First-principles data

Within DFT-PBEsol, α-Ti is found to have a lattice constant a of 2.900 angstrom, a c-axis length of 4.585 angstrom, a ρ of 4.761 g/cm3, a mean nearest-neighbour distance of 2.839 angstrom and a shortest nearest-neighbor distance of 2.839 angstrom. Measurements on it find a = 2.95, c = 4.688 Å (A3 (hcp)) and a density of 4.55 g/cm³ (printed as specific gravity).
ReNa5O6 (space group C2/m, No. 12) was studied in DFT-PBEsol, where its lattice constant a equals 5.668 angstrom, its b-axis length equals 9.717 angstrom, its c-axis length equals 5.593 angstrom, its ρ equals 4.577 g/cm3, its mean nearest-neighbour distance equals 2.076 angstrom and its lattice parameter β (conventional cell) equals 110.7 degrees. When it is measured, a = 5.688, c = 5.607 Å (on the paper's own axes).
Cd4MgSe5 (space group I-4m2, No. 119) was studied in DFT-PBEsol, where its lattice constant a equals 4.293 angstrom, its c-axis length equals 30.16 angstrom, its ρ equals 5.191 g/cm3, its mean nearest-neighbour distance equals 2.617 angstrom and its shortest nearest-neighbor distance equals 2.574 angstrom.
Within DFT-PBEsol, Cr incorporated on the Mo sublattice in MoWSi4 (space group Fddd, No. 70) (1 in 4) is found to have a lattice constant a of 6.367 angstrom, a b-axis length of 6.372 angstrom, a c-axis length of 15.57 angstrom, a mean distance between the dopant and its 10 nearest neighbours of 2.561 angstrom and a relative change in volume per atom of -1.325 %.
Within DFT-r2SCAN, L12 La3In (space group Pm-3m) is found to have a lattice constant a of 5.076 angstrom. In the lab, it shows a = 5.075 Å (ordered Cu3Au type).
Within DFT-PBEsol, LaYO3 (space group P3m1) is found to have a lattice constant a of 3.779 angstrom, a c-axis length of 5.912 angstrom, a ρ of 6.263 g/cm3, a mean nearest-neighbour distance of 2.308 angstrom and a shortest nearest-neighbor distance of 2.204 angstrom.
Within DFT-PBEsol, ZnP2 (space group I4122, No. 98) is found to have a lattice constant a of 7.217 angstrom, a c-axis length of 4.151 angstrom, a ρ of 3.912 g/cm3, a mean nearest-neighbour distance of 2.274 angstrom and an avg. distance from Zn to its 4 NNs of 2.422 angstrom. As measured, ZnP2 (phase not stated) has a density of 3.51 g/cm³.
GaAl3P2As2 (space group Pm) was studied in DFT-r2SCAN, where its lattice constant a equals 6.819 angstrom, its b-axis length equals 3.938 angstrom and its c-axis length equals 6.820 angstrom.
MgGeO3 (space group C2/m, No. 12) was studied in DFT-PBEsol, where its lattice constant a equals 12.63 angstrom, its b-axis length equals 3.037 angstrom, its c-axis length equals 5.796 angstrom and its lattice parameter β (conventional cell) equals 101.9 degrees.
Within DFT-PBEsol, N incorporated on the O sublattice in MgO (1 in 16) is found to have a lattice constant a of 4.223 angstrom, a mean distance between the dopant and its 6 nearest neighbours of 2.127 angstrom and a relative change in volume per atom of 0.972 %.
Within DFT-PBEsol, Zn incorporated on the Au sublattice in CuAu2 (space group P-3m1, No. 164) (1 in 18) is found to have a lattice constant a of 2.833 angstrom, a c-axis length of 6.577 angstrom, a mean distance between the dopant and its 12 nearest neighbours of 2.773 angstrom and a relative change in volume per atom of -0.766 %.
Within DFT-PBEsol, Tl2TiF6 (space group P-3m1) is found to have a lattice constant a of 5.877 angstrom, a c-axis length of 4.779 angstrom, a ρ of 6.628 g/cm3, a mean nearest-neighbour distance of 2.105 angstrom and an avg. distance from Tl to its 12 NNs of 2.995 angstrom. As measured, it has a = 5.961, c = 4.856 Å (powder X-ray diffraction).
N substituting for O (site 4 of 4) in BaSrTi2O6 (space group Cm) (8.33% N) was studied in DFT-PBE, where its lattice constant a equals 5.699 angstrom, its b-axis length equals 5.672 angstrom, its c-axis length equals 7.987 angstrom, its average distance from the dopant site to its nearest neighbor equals 2.052 angstrom and its relative change in volume per atom equals 0.617 %.
Within DFT (LDA), a 2D form of SnGeSb4Te8 is found to have a lattice constant a of 4.200 angstrom, a b-axis length of 7.292 angstrom and a z_max − z_min of the atomic positions of 11.00 angstrom.
Hg incorporated on the Al sublattice in AlMgB4 (space group Immm, No. 71) (1 in 4) was studied in DFT-r2SCAN, where its lattice constant a equals 3.071 angstrom, its b-axis length equals 5.293 angstrom, its c-axis length equals 6.886 angstrom, its mean distance between the dopant and its 12 nearest neighbours equals 2.556 angstrom and its relative change in volume per atom equals 5.381 %.
Na incorporated on the Li sublattice in AgLiCl2 (space group C2/m, No. 12) (1 in 8) was studied in DFT-PBE, where its lattice constant a equals 12.77 angstrom, its b-axis length equals 3.832 angstrom, its c-axis length equals 6.748 angstrom, its mean distance between the dopant and its 6 nearest neighbours equals 2.802 angstrom and its relative change in volume per atom equals 1.837 %.
Within DFT-PBEsol, HgSO4 (space group Pmn21, No. 31) is found to have a lattice constant a of 6.564 angstrom, a b-axis length of 4.820 angstrom and a c-axis length of 4.871 angstrom. In experiments on it, a = 6.572, b = 4.778, c = 4.812 Å (diffraction, on the paper's own axes).
Br incorporated on the O sublattice (next to 1 Cd and 3 Mg) in ZnCdMgO3 (space group P1, No. 1) (1 in 12) was studied in DFT-PBEsol, where its lattice constant a equals 3.425 angstrom, its b-axis length equals 5.497 angstrom, its c-axis length equals 9.209 angstrom, its mean distance between the dopant and its 4 nearest neighbours equals 2.594 angstrom and its relative change in volume per atom equals 7.196 %.
Ca2NF (space group R-3m, No. 166) was studied in DFT-PBE, where its lattice constant a equals 3.539 angstrom, its c-axis length equals 17.44 angstrom, its ρ equals 2.980 g/cm3, its mean nearest-neighbour distance equals 2.455 angstrom and its shortest nearest-neighbor distance equals 2.398 angstrom.
Cd incorporated on the Al sublattice in AlN (1 in 18) was studied in DFT-r2SCAN, where its lattice constant a equals 3.126 angstrom, its c-axis length equals 5.044 angstrom, its mean distance between the dopant and its 4 nearest neighbours equals 2.171 angstrom and its relative change in volume per atom equals 2.780 %.
Within DFT-PBEsol, Bi incorporated on the Ge sublattice (next to 3 Ge and 1 Si) in SiGe (space group P21/m, No. 11) (under +2% of biaxial strain in the (001) plane ({110} on the underlying cubic axes), 1 in 16) is found to have a lattice constant a of 5.644 angstrom, a b-axis length of 4.002 angstrom, a c-axis length of 7.823 angstrom, a mean distance between the dopant and its 4 nearest neighbours of 2.699 angstrom and a relative change in volume per atom of 0.645 %.
TaScS6 (space group Pm, No. 6) was studied in r2SCAN+D3(BJ), where its lattice constant a equals 5.059 angstrom, its b-axis length equals 3.450 angstrom, its c-axis length equals 8.976 angstrom, its ρ equals 4.468 g/cm3, its mean nearest-neighbour distance equals 2.284 angstrom and its lattice parameter β (conventional cell) equals 97.14 degrees.
LuSi2TaO8 (space group I-4m2, No. 119) was studied in DFT-PBEsol, where its lattice constant a equals 6.590 angstrom, its c-axis length equals 5.927 angstrom, its ρ equals 6.969 g/cm3, its mean nearest-neighbour distance equals 1.714 angstrom and its avg. distance from Ta to its 8 NNs equals 2.119 angstrom.
Within DFT-r2SCAN, Bi substituting for Mg in MgCu3S2Se2 (space group P3m1) (1 in 4) is found to have a lattice constant a of 3.816 angstrom, a c-axis length of 12.94 angstrom, a mean distance between the dopant and its 4 nearest neighbours of 2.641 angstrom and a relative change in volume per atom of 2.172 %.
Within DFT-PBE, WNbO4 (space group Cmmm, No. 65) is found to have a lattice constant a of 7.037 angstrom, a b-axis length of 7.101 angstrom, a c-axis length of 2.798 angstrom, a ρ of 8.094 g/cm3, a mean nearest-neighbour distance of 2.009 angstrom and a shortest nearest-neighbor distance of 1.972 angstrom.
SnSi4C5 (space group R3m, No. 160) was studied in DFT-PBE, where its lattice constant a equals 3.194 angstrom and its c-axis length equals 39.41 angstrom.
Mo substituting for Ru (next to 7 Al, 2 Co, 2 Cu and 3 Ru) in Ru4Co2Cu2Al7 (space group Cm) (25% Mo) was studied in DFT-PBEsol, where its lattice constant a equals 14.92 angstrom, its b-axis length equals 2.945 angstrom, its c-axis length equals 9.215 angstrom, its mean distance between the dopant and its 14 nearest neighbours equals 2.789 angstrom and its relative change in volume per atom equals 1.509 %.
Ni incorporated on the Co sublattice in Co2CaAs2 (space group I4/mmm, No. 139) (1 in 10) was studied in DFT-r2SCAN, where its lattice constant a equals 4.007 angstrom, its c-axis length equals 10.13 angstrom, its mean distance between the dopant and its 4 nearest neighbours equals 2.354 angstrom and its relative change in volume per atom equals 0.141 %.
Within DFT-r2SCAN, Cd2MgSeTe2 (space group P3m1, No. 156) is found to have a lattice constant a of 4.499 angstrom and a c-axis length of 11.04 angstrom.
Within DFT-PBEsol, Al incorporated on the Ge sublattice in Cu3Ge (space group P-6m2, No. 187) (1 in 9) is found to have a lattice constant a of 2.685 angstrom, a c-axis length of 8.201 angstrom, a mean distance between the dopant and its 12 nearest neighbours of 2.635 angstrom and a relative change in volume per atom of -0.379 %.
Within DFT-PBEsol, Nb incorporated on the Hf sublattice (site 2 of 2) in TiHf3C4 (space group P-1, No. 2) (1 in 12) is found to have a lattice constant a of 3.205 angstrom, a b-axis length of 5.539 angstrom, a c-axis length of 5.541 angstrom, a mean distance between the dopant and its 6 nearest neighbours of 2.248 angstrom and a relative change in volume per atom of -0.726 %.
Within DFT-PBEsol, rocksalt KI is found to have a lattice constant a of 6.984 angstrom. Experimentally, KI (Fm-3m) has a = 7.066 Å.